Simulation summary

1. cinnabar (mercury(II) sulfide) in P3$_{2}$21, Ge-on-S substitution, substituted fraction x = 1/12: r2SCAN+D3(BJ) calculated max. energy gap near E$_{F}$ 0.572 eV, calculated energy of the lowest unoccupied state relative to the highest occupied state 0.530 eV; vs experiment: undoped HgS (α (cinnabar, hexagonal), P3121): band gap = 2.0 eV
2. tetradymite-type Bi$_{2}$Se$_{2}$Te, Si-on-Te substitution, substituted fraction x = 1/7: LDA calculated max. energy gap near E$_{F}$ 0.465 eV, calculated energy of the lowest unoccupied state relative to the highest occupied state 0.000 eV; vs experiment: undoped Bi2Se2Te (alloy, R-3m): band gap = 0.25 eV (ARPES at 10-80 K)
3. Ag2TeI4 in I4/m, As substituting for Te, 1 in 4: M06-SX calculated max. energy gap near E$_{F}$ 1.710 eV, calculated energy of the lowest unoccupied state relative to the highest occupied state 1.710 eV, net μ$_{spin}$ per cell 1 μ_B, largest local magnetic moment (spin contribution) 0.441 μ_B
4. Sr$_{2}$CaPbS$_{4}$ (strontium calcium lead sulfide) in P2/m, Al-on-Pb substitution, Al doping level: 25%: r2SCAN calculated max. energy gap near E$_{F}$ 2.076 eV, calculated energy of the lowest unoccupied state relative to the highest occupied state 0.000 eV
5. akimotoite (magnesium metasilicate), Sb-on-Si substitution, substituted fraction x = 1/8: HSE06 calculated max. energy gap near E$_{F}$ 3.477 eV, calculated energy of the lowest unoccupied state relative to the highest occupied state 1.559 eV, net μ$_{spin}$ per cell 1 μ_B, largest local magnetic moment (spin contribution) 0.369 μ_B; vs experiment: undoped MgSiO3 (enstatite, Pbca): band gap = 8.8 eV (300 K, normal-incidence specular reflectance)
6. niobium trisulphide-I in P-1, Ta-on-Nb substitution (site 1 of 2), substituted fraction x = 1/8: HSE06+D3(BJ) calculated max. energy gap near E$_{F}$ 0.964 eV, calculated energy of the lowest unoccupied state relative to the highest occupied state 0.964 eV; vs experiment: undoped NbS3 (P-1): band gap = 1.0 eV (photoconduction edge)
7. GaAl$_{3}$P$_{4}$ (gallium aluminum phosphide) in Amm2: GW (G0W0 from r2SCAN) calculated max. energy gap near E$_{F}$ 2.353 eV, calculated energy of the lowest unoccupied state relative to the highest occupied state 2.353 eV
8. thortveitite-type In2Ge2O7 in C2/m, Pd substituting for Ge, 1 in 6: r2SCAN0+SOC calculated max. energy gap near E$_{F}$ 3.240 eV, calculated energy of the lowest unoccupied state relative to the highest occupied state 3.240 eV; vs experiment: undoped In2Ge2O7 (C2/m): band gap = 4.43 eV
9. wolframite-type magnesium wolframate, Ag-on-Mg substitution, substituted fraction x = 1/4: r2SCAN+D3(BJ)-ATM calculated max. energy gap near E$_{F}$ 2.064 eV, calculated energy of the lowest unoccupied state relative to the highest occupied state 0.000 eV; vs experiment: undoped MgWO4 (P2/c): band gap = 4.95 eV (77 K, excitation threshold of thermally stimulated luminescence)
10. indium orthovanadate-V, Ta-on-vanadium substitution, substituted fraction x = 1/4: HSE06 calculated max. energy gap near E$_{F}$ 3.492 eV, calculated energy of the lowest unoccupied state relative to the highest occupied state 3.492 eV
11. MgAl2O4 in Cmcm, Fe substituting for Mg, 1 in 6: RS-DDH (remark: doubtful) calculated max. energy gap near E$_{F}$ 5.712 eV
12. Ge$_{7}$S$_{2}$SeTe$_{4}$ in Cm, neutral Te interstitial, cell size N$_{atoms}$ = 42: HISS calculated max. energy gap near E$_{F}$ 0.408 eV, calculated energy of the lowest unoccupied state relative to the highest occupied state 0.000 eV